Simulation summary

Compound & Symmetry & System & Theory & Remark & Computed band gap [eV] & lab value \\
\hline
ordered Sn$_{0.25}$Si$_{0.75}$ & Cm, monoclinic & - & HSE & - & 0.84 & - \\
barium hexafluorostannate & Fm$\bar{3}$m, cubic & - & HSE & - & 8.18 & - \\
Cu$_3$In$_2$ & C2/m, monoclinic & - & HISS+SOC & - & 0.00 & - \\
TiMoN$_2$ & Pmmn, orthorhombic & - & HSE & - & 0.00 & - \\
zirconium dioxide & P4$_2$/nmc, tetragonal & at a pressure of 15 GPa & DD-RSH-CAM & - & 6.65 & ZrO2 (tetragonal, P42/nmc) at ambient pressure: band gap = 5.8 eV \\
3R-silver gallium oxide & - & -1% isotropic strain within the (0001) plane & DD-r2SCANH & - & 2.31 & unstrained AgGaO2 (R-3m): optical gap = 2.4 eV (powder, optical onset) \\
KSc$_2$FeO$_6$ & R$\bar{3}$, rhombohedral & in the unit cell of KLa$_2$FeO$_6$ & r²SCAN & - & 0.97 & - \\
Ta$_2$Nb$_2$AsN$_3$ & Pmm2, orthorhombic & +0.8% isotropic strain within the (001) plane & HSE & - & 0.45 & - \\
InScO$_2$ & C2/m, monoclinic & - & GGA-PBEsol & - & 0.00 & - \\
Si$_7$C & I$\bar{4}$2m, tetragonal & - & r2SCAN0 & - & 1.73 & - \\
Sc2Se3 & P-3m1 & on the lattice of Sc2S3 & HSE06+D3(BJ) & - & 1.24 & unstrained Sc2Se3 (Fddd): band gap = 2.13 eV \\
triclinic Mg1 S1 Sc2 Se1 Te2 & P1 & on the lattice of MgIn2SeSTe2 & HSE & - & 2.12 & - \\
tetragonal Bi2SnMg & I-42d & on the lattice of MgSnSb2 & mTASK & - & 0.49 & - \\
ordered InP$_{0.5}$As$_{0.5}$ & R3m, rhombohedral & +3% isotropic strain within the (0001) plane & r²SCAN & - & 0.20 & - \\
CaAgGa2Ge & I4mm & - & HSE12 & - & 0.00 & - \\
Pd$_2$Ni$_3$Sn$_2$ & R$\bar{3}$m, rhombohedral & - & r2SCAN+rVV10 & - & 0.00 & - \\
RbK2OCl & P4/mbm & - & HSE & - & 2.10 & - \\
ScCo2Sn & Fm-3m & at 10 GPa & HISS & - & 0.00 & - \\
NbTiVSi$_6$ & Fmm2, orthorhombic & - & HSE & - & 0.00 & - \\
K$_2$LiP & R3m, rhombohedral & - & revPBE0 & - & 1.24 & - \\
ZrMoSi$_4$C$_6$ & Pmm2, orthorhombic & - & HSE & - & 0.00 & - \\
Ti3Pt2PdCu2Al & Amm2 & - & PBEsol+DMFT & - & 0.00 & - \\
NbMoS$_2$Se$_2$ & P$\bar{6}$m2, hexagonal & - & GFN1-xTB (tight binding) & doubtful: it relaxed to a cell whose proportions differ from the given one's by over 8% & 0.00 & - \\
tetragonal ReK2RbO4 & I-4 & at 5 GPa & TASK & - & 3.01 & - \\